First-principles data

In4 Pb1 (space group P-3m1, no. 164)
functional: RPA@r²SCAN
remark: doubtful: it includes the strain energy of another functional's geometry
formation energy: 0.02 eV/atom
observed: In0.8Pb0.2 (alloy, I4/mmm): formation enthalpy = 0.7949 kJ/mol (315 K, liquid tin solution calorimetry)

Ru2 W1 Zn1 (space group P4/mmm, no. 123)
functional: PET-OMat-S (machine-learned potential)
formation energy: -0.08 eV/atom

Al1 Ba1 Ir1 O6 (space group P-31c, no. 163)
functional: HSE06
remark: doubtful: it includes the strain energy of another functional's geometry
formation energy: -1.71 eV/atom

Bi1 S3 Sc1 (space group R3c, no. 161)
functional: LDA
remark: doubtful: it includes the strain energy of another functional's geometry
formation energy: -1.23 eV/atom

Nb1 Ni1 (space group P4/mmm, no. 123)
functional: LDA
formation energy: -0.17 eV/atom
observed: Nb1 Ni1 (phase not stated): formation enthalpy = -45.2 kJ/mol

Ir1 Pt12 Rh3 (space group Imm2, no. 44)
functional: SCAN+rVV10
remark: doubtful: it includes the strain energy of another functional's geometry
formation energy: 0.28 eV/atom

C4 Ti3 V1 (space group Cmmm, no. 65)
functional: OFR2
remark: doubtful: it includes the strain energy of another functional's geometry
formation energy: -0.94 eV/atom

As2 Co2 La1 (space group I4/mmm, no. 139)
functional: HSE06
remark: doubtful
formation energy: -0.78 eV/atom

Hf2 Ir5 Mn1 (space group Amm2, no. 38)
functional: PBEsol
formation energy: -0.65 eV/atom

Li2HgGeS2Se2 (space group Fmm2)
functional: PBEsol
formation energy: -0.70 eV/atom

D019 Ti3Sn
functional: PET-OMat-S (machine-learned potential)
formation energy: -0.31 eV/atom

Ge4 Pd3 Pt1 (space group Pm, no. 6)
functional: LDA
remark: doubtful: it includes the strain energy of another functional's geometry
formation energy: -0.52 eV/atom